Calculated properties

* hexagonal Ni₂In in P6₃/mmc, compare: mixture: DFT-LDA V_LDA 12.98 Å3/atom, LDA formation energy -0.063 eV atom⁻¹ [observed: volume = 12.97 Å³/atom (diffraction)]
* ScPd₅Ge(001) surface in P4/mmm: r2SCAN meta-GGA (remark: on (001), with the saddle 0.12 eV below the gas) r2SCAN H₂S(g) dissociative chemisorption barrier 0.00 eV
* PrO(NO₃) in Pcca: r2SCAN+D4 mass density 4.81 g/cm^3, decomposition energy (negative if stable) -53 meV per atom
* Mg₂IrGe₂ in C2/m: r2SCAN meta-GGA formation energy per atom -0.40 eV atom⁻¹
* Sr2Al2O5 in Ima2: r2SCAN meta-GGA electronic part of the relative permittivity (εel) 3.29, lowest Γ-point optical vibrational wavenumber 116 cm-1, max. Gamma-point phonon frequency (incl. LO/TO splitting) 899 cm-1
* BaPt₂Ga₅ in Immm, point defect Vac_Ga⁰, Ga-rich regime: r2SCAN meta-GGA ΔEf 0.98 eV
* LiLa2IrO6 in P21/c: r2SCAN meta-GGA (remark: the magnetic order is undecided) maximum magnetic moment on an individual atom 0.83 μB, saturation magnetic polarisation Js 0.19 T, energy by which FM order is favored over the best competing order -2 meV per magnetic atom
* Al₇HfTa₁₆O₄₈ in Fmmm: r2SCAN meta-GGA maximum magnetic moment on an individual atom 0.10 μB, saturation magnetic polarisation Js 0.01 T, energy by which FM order is favored over the best competing order 19 meV per magnetic atom